DFT results

1. Ga4C2SSe (space group I-4): GGA-PBEsol formation energy per atom -0.1 eV/atom
2. La3Cu3Sb4 (space group I-43d), at 6 GPa: r²SCAN E_onset (α = 10 μm⁻¹) 1.281 eV, power reflection coefficient at 589 nm 50.03 %, refractive index at 589 nm 4.304, extinction coefficient at 589 nm 2.514, refractive index at 193 nm 1.493, extinction coefficient at 193 nm 2.375
3. Sc5TiZn6 (space group Immm, no. 71): MACE-MPA-0 (machine-learned potential) (remark: without LO-TO splitting) maximum zone-center phonon frequency (no LO-TO splitting) 206 1/cm
4. Ba4YSbS8 (space group Cmmm, no. 65): MACE-MPA-0 (machine-learned potential) atomic volume 30 Å³/atom
5. Mg3HgN2O (space group P4/mmm, no. 123): CHGNet 0.3.0 (machine-learned potential) shear modulus (VRH average) 30.70 GPa, Young's modulus (Voigt–Reuss–Hill average) 81.76 GPa, single-crystal elastic constant C11 161.5 GPa, single-crystal elastic constant C12 41.88 GPa, single-crystal elastic constant C13 35.54 GPa, single-crystal elastic constant C33 180.2 GPa
6. W2RuPt (space group P4/mmm, no. 123): r²SCAN theoretical density 18.38 g/cm3, mean NN distance 2.761 angstrom, a-axis lattice constant 3.904 angstrom, cell length c 3.935 angstrom, mean distance between the platinum site and the 12 closest atoms 2.768 angstrom
7. Ti2V3Mo (space group R-3m, no. 166): SevenNet-0 (machine-learned potential) (remark: doubtful: it relaxed to a cell whose proportions differ from the given one's by over 8%) bulk elastic modulus 157 GPa
8. Cr3As (space group Pm-3n, no. 223): MACE-MPA-0 (machine-learned potential) bulk elastic modulus 222 GPa
9. Ge4Si3C (space group R3m), +3% biaxial strain in the (11-20) plane: PET-OMat-S (machine-learned potential) atomic volume 20 Å³/atom
10. LaLuO3 (space group P3m1, no. 156): LDA atomic volume 14 Å³/atom
11. ZnSiO3 (space group R-3c, no. 167): rigid-ion Morse (force field) atomic volume 9 Å³/atom; vs observed: ZnSiO3 (C2/c): volume = 11.05 Å³/atom (diffraction)
12. C18H12N6NiS4 (space group P-1): r²SCAN+D3(BJ) lowest optical phonon frequency at Γ (imaginary shown as negative) 48.93 1/cm
13. SnGeO3 (space group P21/c, no. 14): HSE theoretical minimum direct band gap 2.914 eV
14. ordered Sr0.5Ca0.5HfO3 (space group Pmn21, no. 31): HSE06+BSE Eb^exc of the direct-exciton ground state 0.652 eV, energy of the first bright exciton 5.431 eV, index of refraction at 589 nm (excitons included) 2.045
15. NaSe (space group Cmce, no. 64): GGA-PBEsol polycrystalline transverse sound velocity 1.643 km s⁻¹, θD from the mean sound velocity 191.2 K
16. C4OS5 (space group Pc, no. 7), pressure: 4 GPa: rVV10 electron effective mass 1.58 m₀